Calculated properties

At the r²SCAN+rVV10 level, the Hf₃Ge₂As₄ (110) surface (Pnma, orthorhombic) shows an E_surf of 1.43 J/m^2.

According to the study of a defect (r²SCAN+rVV10, against HSE06's band edges), arsenic replacing selenium (AsSe) in LuSeI (Pmmn, orthorhombic) has a defect formation energy (DFE) with EF at the center of the band gap, under defect-favoring growth conditions of 1.14 eV.

At the r²SCAN level, AcInGe (Cmcm) shows an E_f of -0.58 eV atom⁻¹.

At the HSE06 level, BaCHF₂ (P-3, trigonal) shows a theoretical smallest valence-to-conduction band separation at the same k-point of 4.94 eV and a theoretical SOC-corrected band gap of 4.94 eV.

At the r²SCAN+rVV10 level, Ba₂LuGa₃O₈ (P4/mmm, tetragonal) shows a ρ of 7.40 g/cm^3, a formation energy with respect to competing phases of 62 meV/atom and a cohesive energy of 5.62 eV atom⁻¹.

At the r²SCAN level, TlTi₂CO₂ (P6₃/mmc, hexagonal) shows a net magnetic moment μ of 0.00 μB/atom.

According to band alignment in G0W0 (on r²SCAN's bands), the Rb₂MgHfS₄ (10-1) surface (P2/c, monoclinic) has a G0W0 ionization potential of the most stable surface of 5.61 eV and an E_vac − E_CBM (G_0W_0) of 1.92 eV.

At the r²SCAN level, TbNi2Si3 (I4/mmm) shows a ρ of 6.64 g/cm^3, a formation energy with respect to competing phases of 45 meV/atom and a total DOS at the Fermi energy of 0.42 per eV per atom.

According to G0W0 with spin-orbit coupling, GeSe (germanium monoselenide) (R-3m, rhombohedral) has a theoretical band gap Eg of 1.03 eV. When GeSe (Pnma) is measured, the band gap is 1.0 eV (single crystal, optical absorption).

According to the study of doping limits (r²SCAN+rVV10, against HSE06's band edges), K2MgSe2 (Ibam) has a VBM-referenced Fermi energy at the hole-doping limit of 0.11 eV, an n-type doping limit below the conduction band minimum of -0.14 eV and a higher of the two doping limits, each measured into the gap from its band edge of 0.11 eV.

At the r²SCAN+rVV10 level, Pd₄Pt₄Bi (I4/mmm, tetragonal) shows a net magnetic moment μ of 0.00 μB/atom.

According to r²SCAN, Li₂PbO₂ (C2/c, monoclinic) has a net magnetic moment μ of 0.00 μB/atom.